First-principles data

When TiO2 in No. 62 is calculated with Buckingham (force field) (remark: doubtful: it relaxed to a cell whose proportions differ from the given one's by over 8%), the volume per atom is 17.2 Å³/atom. When TiO2 (P42/mnm) is measured, the volume is 10.41 Å³/atom (diffraction).

We ran GW (G₀W₀@PBE) on ordered Hf0.75Zr0.25O2 in No. 115 (biaxially strained by -2.4% in the (001) plane) and found that its theoretical lowest direct band-gap energy E_dir is 6.114 eV.

When Cd3SSeTe in P3m1 is calculated with DFT-r2SCAN, the volume per atom is 29.7 Å³/atom.

When a nanosheet of TaTeSe (+1.6% in-plane uniaxial strain perpendicular to the shortest lattice vector) is calculated with DFT-r2SCAN, the unit-cell parameter a is 3.566 Å, the b lattice parameter is 6.293 Å, the average distance from each atom to its closest neighbor is 2.666 Å, the vertical height h between the lowest and highest atoms is 3.797 Å, the minimum first-shell distance around Ta is 2.594 Å and the longest Ta–neighbour distance in the first coordination sphere is 2.827 Å.

When TaNiGeSi in No. 31 (cell parameters taken from HfNiGeSi) is calculated with DFT-PBE, the DOS within ~0.2 eV of EF is 0.631 states/eV per atom.

We ran DFT (LDA) on Pb2SnHfO6 in No. 123 and found that its harmonic average of the effective mass of holes over crystal directions is 0.468 m_e.

We ran DFT-PBE on Rb2Pd3Se4 in Fddd and found that its harmonic average of the effective mass of holes over crystal directions is 1.750 m_e.

We ran optB86b-vdW on Au2PbS3 in No. 9 (uniaxial strain ε = -0.5% along [010]) and found that its harmonic average of the effective mass of holes over crystal directions is 0.392 m_e.

We ran DFT-PBE on cubic SrZrO3 in Pm-3m (+1% biaxial strain in the (111) plane) and found that its volume per atom is 14.6 Å³/atom. Experimentally, unstrained SrZrO3 (Pnma) has a volume of 13.79 Å³/atom (diffraction).

When GaB3SbAs3 in No. 160 is calculated with DFT-PBEsol, the ΔHf is 0.19 eV per atom.

When Fe3Co2Pt in No. 123 is calculated with PET-OMat-S (machine-learned potential), the bulk elastic modulus is 189 GPa.

When a nanosheet of GeSb2Te4 is calculated with DFT-r2SCAN (remark: doubtful), the conduction band minimum below the vacuum level is 4.71 eV.

We ran DFT (LDA) on Ga5InN6 in R3 and found that its electron band mass is 0.15 m_e.

When L12-ordered Au3Cu (uniaxial strain ε = -1% along [001]) is calculated with DFT (LDA) (remark: doubtful), the DOS within ~0.2 eV of EF is 0.307 states/eV per atom.

We ran Stillinger-Weber (force field) on Cd5Zn3S7Se in No. 156 and found that its softest optical mode frequency at q = 0 (negative if unstable) is 31.15 cm⁻¹.

We ran BLYP on TiAlSb2 in No. 115 and found that its DOS within ~0.2 eV of EF is 0.973 states/eV per atom, its average Fermi velocity is 1.380 10⁵ m/s, its spin polarization near the Fermi level is 95.13 % and its largest single-site spin moment (m_max) is 0.943 μB.